Simulation summary

TiS3 (P21/m) by PBE+D3(BJ) -> a-axis lattice constant 4.898 Å, b-axis lattice constant 3.375 Å, c-axis length 8.666 Å, crystal density 3.366 g/cm3, mean distance to the closest neighbouring atom 2.247 Å, interaxial angle β in the conventional cell 97.14 deg; vs experimental value: a = 4.973, b = 3.405, c = 8.815 Å (powder XRD at room temperature, on the paper's own axes), density 3.22 g/cm³ (pycnometry)
RhCuAl2 (P4/mmm) by PBE -> mean atomic volume 13.5 Å3/atom
berlinite AlPO4 (P3121), +2% biaxial strain in the (0001) plane by HSE06@PBE -> calculated minimum direct band gap 7.384 eV
α-quartz SiO2 (P3121), +1% biaxial strain in the (0001) plane by rev-vdW-DF2 -> calculated minimum direct band gap 6.443 eV; vs experimental value: unstrained SiO2 (P42/mnm): optical gap 8.75 eV (single crystal, 290 K, optical absorption threshold)
KNi2In9 (P6/mmm), +2% biaxial strain in the (11-20) plane by PBE -> calculated energy band gap 0.00 eV
AlGa2BN4 (Pm) by PBE -> mean Al-site bond distance (CN = 4) 1.865 Å
Si2GeO6 (C222) by PBE+D3(BJ) -> electron effective mass 0.55 mₑ
MgCdZnS3 (P3m1), +1.2% biaxial strain in the (0001) plane by PBE -> a-axis lattice constant 4.066 Å, c-axis length 19.62 Å, crystal density 3.527 g/cm3, mean distance to the closest neighbouring atom 2.437 Å, d_min(Zn–first shell) 2.354 Å, longest Zn–neighbour distance in the first coordination sphere 2.452 Å
MnFeIn4O8 (F-43m) by AM05 (remark: not the ground state) -> largest local spin magnetic moment μ_spin 3.934 Bohr magnetons
CdHgS2 (R3m) by PBEsol -> mean atomic volume 25.1 Å3/atom
ordered TlSn0.5Ge0.5Cl3 (Pm) by AM05 (remark: doubtful) -> harmonic average of the effective mass of holes over crystal directions 0.913 mₑ
PbCdGeSe4 (I-4) by PET-MAD-S 1.6 (machine-learned potential) -> wavenumber of the lowest-lying optical phonon at the Brillouin zone centre (negative if imaginary) 31.62 cm-1
Ga2CS (R3m), -1% uniaxial strain along [0001] by PBEsol -> mean lateral strain ε_lat 0.148 %
ordered Zn0.5Cd0.5Se0.5Te0.5 (Pmm2), -1% uniaxial strain along [010] by PBE+D4 -> harmonic average of the effective mass of holes over crystal directions 0.166 mₑ, elastic strain energy 0.526 meV atom⁻¹, uniaxial stress (tension positive) -0.506 GPa
t-hafnium oxide, -3.6% biaxial strain in the (001) plane, other dimensions held by mBJ -> calculated minimum direct band gap 6.608 eV; vs experimental value: unstrained HfO2 (phase not stated): smallest direct gap 5.9 eV
ordered Ge0.25Si0.75O2 (P3), at 1.5 GPa by r²SCAN+D3(BJ) -> mean atomic volume 15.4 Å3/atom
CsCl-type TiRu, +3% uniaxial strain along [001] by PBEsol (remark: doubtful) -> elastic strain energy 13.08 meV atom⁻¹
Li2HfWSe6 (R3) by PBE -> electron effective mass 0.83 mₑ
ordered Ga0.5Al1.5S3 (R3) by PET-OMat-S (machine-learned potential) -> Hill-averaged shear modulus G_H 44.09 GPa, aggregate Young's modulus Y (VRH) 114.1 GPa, elastic modulus C11 162.9 GPa, elastic modulus C12 66.07 GPa, elastic modulus C13 52.48 GPa, elastic modulus C33 162.5 GPa
La2MoFeSi2 (P-4m2) by SevenNet-0 (machine-learned potential) -> Hill-averaged shear modulus G_H 24.40 GPa, aggregate Young's modulus Y (VRH) 65.24 GPa, elastic modulus C11 102.7 GPa, elastic modulus C12 60.57 GPa, elastic modulus C13 52.58 GPa, elastic modulus C33 75.10 GPa
Ga2S2Te (I41md), +0.8% biaxial strain in the (001) plane by HSE06@PBE -> calculated minimum direct band gap 3.084 eV
Cd3Be3S5Se (Cm) by PBEsol -> enthalpy of formation -0.71 eV atom⁻¹
rutile iron(II) fluoride by HSE06 -> calculated minimum direct band gap 3.927 eV, largest local spin magnetic moment μ_spin 3.725 Bohr magnetons; vs experimental value: ordered moment 4 μB (for Fe, 23 K)
NaMgSb (P4/nmm), -2.4% biaxial strain in the (001) plane by MS2 -> mean atomic volume 26.2 Å3/atom; vs experimental value: unstrained NaMgSb (P4/nmm): volume 27.57 Å³/atom (diffraction)